First-principles data

According to PET-OMat-S (machine-learned potential), monoclinic Zn₃S₂Se in #9 (-0.8% uniaxial deformation along [100]) has an energy relative to the unstrained cell of 0.339 meV/atom and a uniaxial stress, positive in tension of -0.655 GPa. According to r2SCAN, tetragonal TaInCa₂O₆ in #87 has a volume of 12.8 Å³/atom. At the PBE level, tetragonal AgSr₂O₄ in #139 (ε = +1.5% along [100], all other strain components zero) shows a mean distance to the nearest neighbour of 2.162 Å, a shortest distance from Sr to its first shell of neighbours of 2.427 Å and a longest distance from Sr to its first shell of neighbours of 2.934 Å. According to PBE+D3(BJ), orthorhombic MoAsI in #62 (under 2 GPa pressure) has a longest distance from Mo to its first shell of neighbours of 2.923 Å and a change in volume of -3.282 %. At the WC level, hexagonal Ni₄Mo₃W in #187 shows a theoretical band gap of 0.00 eV. At the vdW-DF-cx level, monoclinic SnHfSr₂O₆ in #12 shows a theoretical band gap of 3.77 eV. According to r2SCAN+rVV10, tetragonal Si₅C₃Ge₂ in #119 has a theoretical band gap of 0.00 eV. According to PBEsol, La2ScAlO6 in P4/mmm has an elastic constant C33 of 355.0 GPa, an elastic constant C44 of 104.7 GPa, a Poisson's ratio (Hill average) of 0.247, a longitudinal speed of sound in a polycrystal of 7.406 km/s, a transverse speed of sound in a polycrystal of 4.292 km/s and an elastic Debye temperature of 622.1 K. At the PBE+D3(BJ) level, cubic Al₄Sb₃As in #215 shows a hole mass (harmonic mean over directions) of 0.183 m_e. According to SCAN, LuPt4P2 in P42/mnm (on the lattice of LuNi4P2) has a theoretical band gap of 0.00 eV. According to PBE, tetragonal RuHfSr₂O₆ in #87 ((001) in-plane biaxial strain of -1%) has a density of states within about 0.2 eV of the Fermi level of 0.266 states/eV per atom, a spin polarisation near the Fermi level of -98.34 % and a largest spin moment on one atom of 1.402 μB. According to PBEsol, MnFe2Pt4Ni5 in Pmm2 (+3% uniaxial strain along [100]) has a volume of 12.5 Å³/atom. According to PBEsol, hexagonal SnNaN in #186 has a bulk modulus of 58 GPa. According to LDA, trigonal GeSnSe₃Te in #156 has a density of states within about 0.2 eV of the Fermi level of 0.377 states/eV per atom. According to PBEsol, HfNbC2 in P4/mmm (+4.5% biaxial strain in the (001) plane, other dimensions held) has a lowest optical phonon at the zone centre (negative if imaginary) of 157.2 cm⁻¹. At the HSE06@PBE level, rhombohedral Ga₃YO₆ in #146 shows a theoretical band gap of 4.22 eV. According to r2SCAN, tetragonal Os₂LuSi₂ in #139 ((100) in-plane biaxial strain of -1.5%) has a volume of 16.1 Å³/atom. According to LDA, cassiterite (SnO₂) ((001) in-plane biaxial strain of -0.8%) has a volume of 11.6 Å³/atom. Measurements on unstrained SnO2 (P42/mnm) find a volume of 11.92 Å³/atom (diffraction). According to PBE, CuAu-ordered InCuTe₂ has a theoretical smallest direct gap of 0.167 eV. Experiment gives InCuTe2 (I-42d) a band gap of 1.06 eV. At the PBEsol level, simple cubic Bi (remark: doubtful) shows a mean Fermi velocity of 16.49 10⁵ m/s. At the AM05 level, Hf2Ag in I4/mmm (remark: without LO-TO splitting) shows a highest zone-center phonon of 163 cm-1. At the PBE+U level, Cs2Fe3HfF12 in C2/m shows a magnetic moment of 0.22 μB/atom. At the MACE-MPA-0 (machine-learned potential) level, wurtzite SiGe shows a shear modulus (Hill average) of 46.44 GPa, a Young's modulus (Hill average) of 116.0 GPa and an energy relative to the Pmm2 structure of 8.02 meV/atom. According to revPBE, tetragonal Na₂HI in #123 (under 1 GPa pressure) has an electron effective mass of 0.48 m_e.